Q: What does DFT (r2SCAN) give for BiB2AsO6 in P1?
A: The r2SCAN high-frequency relative permittivity is 3.60.

Task: estimate the hybrid DFT (HSE06) result for wolframite-type nickel molybdate in P2/c, No. 13.
Answer: calculated Eg^dir 3.23 eV and calculated fundamental gap including spin–orbit effects 3.15 eV
As measured, it has a band gap of 1.7 eV (polycrystal, 295 K, optical reflectance edge).